Simulation summary

Sc2CrMn2Fe intermetallic in C2/m by EV93 (remark: doubtful) → DOS within ~0.2 eV of EF 0.890 states/eV per atom, spin polarization near the Fermi level -46.78 %, maximum local spin moment 2.708 μB
hexagonal barium bromide in P-62m, under uniaxial strain of +1.5% in the [1-100] direction by LDA → volume 31.6 A^3/atom; vs experiment: unstrained BaBr2 (Pnma): volume = 33.90 Å³/atom (diffraction)
rutile vanadium dioxide by LAK → DOS within ~0.2 eV of EF 0.430 states/eV per atom, spin polarization near the Fermi level 100 %, maximum local spin moment 1.122 μB
MgNi2In in P4/mmm by PBEsol → volume 14.2 A^3/atom
AuAsTe4 in C2/m, at 6 GPa by SCAN+rVV10 → volume 24.2 A^3/atom
ZrMn2Co2Cu in Imm2 by r2SCAN (remark: not the ground state; doubtful: it relaxed to a cell whose proportions differ from the given one's by over 8%) → net magnetization 1.47 μB per atom
CuHg2AlSe3S in Cm by PET-OMAD-S (machine-learned potential) → ΔHf -0.42 eV atom⁻¹
Ga3BNP3 in Amm2 by LDA → theoretical E_gap 0.00 eV
half-Heusler YNiBi, under 2 GPa pressure by PET-MAD-S 1.6 (machine-learned potential) → volume 21.9 A^3/atom
V2AlZn5 intermetallic in C222 by PBEsol+SOC → net magnetization 0.56 μB per atom
LaAgMgCd4 intermetallic in P4/mmm by SOGGA → minimum optical phonon frequency ω_min at the Γ point (imaginary modes negative) 26.36 1/cm
Cs2AgAuTe2 in P-6m2, +0.5% uniaxial strain along [0001] by MS2 → theoretical E_gap 0.00 eV
sodium calcium hafnium telluride (Na2CaHfTe4) in P2/m by PBEsol → bulk elastic modulus 31 GPa
MgScTa intermetallic in P3m1 by HSE12 → DOS within ~0.2 eV of EF 0.323 states/eV per atom, avg. Fermi velocity vF 4.831 10⁵ m/s, Hill shear modulus 42.98 GPa, Hill-averaged Young's modulus 110.8 GPa, elastic tensor component C11 180.4 GPa, elastic tensor component C12 74.10 GPa
W2CoPt in Pmm2 by BEEF-vdW → volume 14.6 A^3/atom
zirconium titanium oxide (ZrTi2O) in Cmmm by MACE-MPA-0 (machine-learned potential) → minimum optical phonon frequency ω_min at the Γ point (imaginary modes negative) 104.8 1/cm
Cu2TeBr6 in R-3, under uniaxial strain of -1.2% in the [1-100] direction by HSE06+D3 (remark: doubtful: the cell may not be fully relaxed) → volume 29.3 A^3/atom
Sc6O in P-31m by PBEsol → elastic tensor component C33 133.9 GPa, elastic tensor component C44 39.88 GPa, Poisson's ratio (Hill) 0.254, polycrystalline longitudinal sound velocity 6.167 km s⁻¹, transverse wave speed cT in a polycrystalline solid 3.542 km s⁻¹, θD^el 430.4 K
CsKCd2SPo2 in Cm, +3.6% (001) biaxial strain, out-of-plane dimension fixed by PBEsol → theoretical E_gap 0.91 eV
delafossite YCuO2 in R-3m, +1% uniaxial strain along [11-20] by r2SCAN → volume 15.4 A^3/atom
calcium fluoride in Fm-3m, under uniaxial strain of +1.5% in the [110] direction by r2SCAN → volume 13.5 A^3/atom; vs experiment: unstrained CaF2 (Fm-3m): volume = 13.59 Å³/atom (diffraction)
MgAg2SiSe4 in I-42m by r2SCAN → theoretical lowest direct bandgap 1.288 eV
calcium gold platinum germanide (CaAuPtGe2) in I-4m2 by PET-OMAD-S (machine-learned potential) → elastic tensor component C44 20.46 GPa, Poisson's ratio (Hill) 0.417, polycrystalline longitudinal sound velocity 3.440 km s⁻¹, transverse wave speed cT in a polycrystalline solid 1.301 km s⁻¹, θD^el 164.1 K
Zr3Ir2NiZnAl2 in Amm2 by HSE06 → ΔHf -0.87 eV atom⁻¹
Ra2Cu4AsP3 in Amm2 by PBEsol → volume 19.8 A^3/atom
Ta5In3 in Cmmm by optPBE-vdW → volume 19.4 A^3/atom
WSSe in Cm by HSE06+D3(BJ) → volume 17.9 A^3/atom
Ag2Al2Se3Te in C2 by PBEsol (remark: doubtful: two programs disagree under PBEsol) → volume 25.4 A^3/atom
ZnRuGa in Cmcm by WC → DOS within ~0.2 eV of EF 0.478 states/eV per atom
Hg2GeSiAs4 in I-42m by LDA → DOS within ~0.2 eV of EF 0.218 states/eV per atom
gadolinium orthogallate in R-3c, keeping the GdAlO3 lattice by PBEsol → maximum local spin moment 6.840 μB
vanadium telluride (V2Te) in I4/mmm by PET-OMat-S (machine-learned potential) → Hill shear modulus 41.54 GPa, Hill-averaged Young's modulus 111.4 GPa, elastic tensor component C11 199.1 GPa, elastic tensor component C12 62.14 GPa, elastic tensor component C13 84.18 GPa, elastic tensor component C33 189.8 GPa